Eu6Pb2NF in Fm-3m, cubic / r2SCAN / volume per atom 26.4 Å³ per atom
TlLaSiS4 in P2_1/m, monoclinic / r²SCAN+rVV10 / volume per atom 25.3 Å³ per atom
Sc6ZrGe in P-6m2, hexagonal / r2SCAN / volume per atom 22.7 Å³ per atom
K2CuCoF6 in P4_2/mcm, tetragonal / r²SCAN+U / volume per atom 13.2 Å³ per atom
La3GaBr3 in Pm-3m, cubic / PBE / volume per atom 33.2 Å³ per atom; vs experimental value: volume 32.03 Å³/atom (diffraction)
K2NiF4-type dibarium stannate / r²SCAN+rVV10 / volume per atom 16.2 Å³ per atom; vs experimental value: volume 16.17 Å³/atom (diffraction)
BaSrPb in F-43m, cubic / r2SCAN / volume per atom 47.5 Å³ per atom
BaSbBr in Pnma, orthorhombic / vdW-DF3-opt2 / volume per atom 34.7 Å³ per atom
Cs2CrF5 in P4/mmm / r²SCAN+U / volume per atom 21.6 Å³ per atom
elemental silicon (Si) in Cmmm, orthorhombic, treated as non-magnetic / r2SCAN / volume per atom 20.7 Å³ per atom; vs experimental value: Si (Fd-3m): volume 20.02 Å³/atom (diffraction)
Hg2Cd in I4/mmm, tetragonal / r2SCAN / volume per atom 23.9 Å³ per atom
rutile-type beryllium difluoride in P4_2/mnm, tetragonal / r2SCAN / volume per atom 7.5 Å³ per atom; vs experimental value: BeF2 (P6222): volume 12.43 Å³/atom (diffraction)
orthoferrite EuFeO3 in Pnma, orthorhombic / r²SCAN+U / volume per atom 11.6 Å³ per atom; vs experimental value: volume 11.57 Å³/atom (diffraction)
LiYSi in P-62m, hexagonal / r2SCAN / volume per atom 20.2 Å³ per atom
manganese hexafluorozirconate (MnZrF6) in Imma, orthorhombic / r²SCAN+U / volume per atom 22.0 Å³ per atom
LaMg2Si2 in P4/mmm, tetragonal / r2SCAN / volume per atom 21.7 Å³ per atom
Ni2HfO4 in I4_1/a, tetragonal / r2SCAN / volume per atom 9.6 Å³ per atom
LaGdCu7 in Cmc2_1, orthorhombic / PBE / volume per atom 16.3 Å³ per atom
LiCa3VO5 in C2, monoclinic / r²SCAN+U / volume per atom 12.2 Å³ per atom
sinoite (disilicon dinitride oxide) / r2SCAN / volume per atom 11.9 Å³ per atom; vs experimental value: volume 11.76 Å³/atom (diffraction)
MnTa2O6 in P42/mnm / r²SCAN+rVV10 / volume per atom 11.7 Å³ per atom; vs experimental value: MnTa2O6 (Pbcn): volume 11.71 Å³/atom (diffraction)
CrTi2O5 in Cc / r²SCAN+U / volume per atom 10.5 Å³ per atom; vs experimental value: CrTi2O5 (C2/c): volume 10.37 Å³/atom (diffraction)
Cs2CrBr4 in P4/mmm, tetragonal / r²SCAN+U+rVV10 / volume per atom 41.9 Å³ per atom
NaSrSb in F-43m, cubic / r2SCAN / volume per atom 37.1 Å³ per atom
K3Fe5S9 in P-3m1, trigonal / r²SCAN+rVV10 / volume per atom 20.6 Å³ per atom
Cd3MnSe4 in P-43m, cubic / r2SCAN / volume per atom 27.9 Å³ per atom
Co6NiRh in P-6m2, hexagonal / PBE / volume per atom 11.4 Å³ per atom
Cr3MnB2 in Fdd2, orthorhombic / r2SCAN / volume per atom 9.3 Å³ per atom
LaZrSn in I4/mmm, tetragonal / PBE / volume per atom 29.0 Å³ per atom
Li2BeGeO4 in P2_1/c, monoclinic / r²SCAN+rVV10 / volume per atom 9.4 Å³ per atom
FrFeF3 in C2/m, monoclinic / r²SCAN+U / volume per atom 17.9 Å³ per atom
chabazite-type aluminium orthophosphate / r2SCAN / volume per atom 22.8 Å³ per atom; vs experimental value: AlPO4 (P3221): volume 12.88 Å³/atom (298 K, diffraction)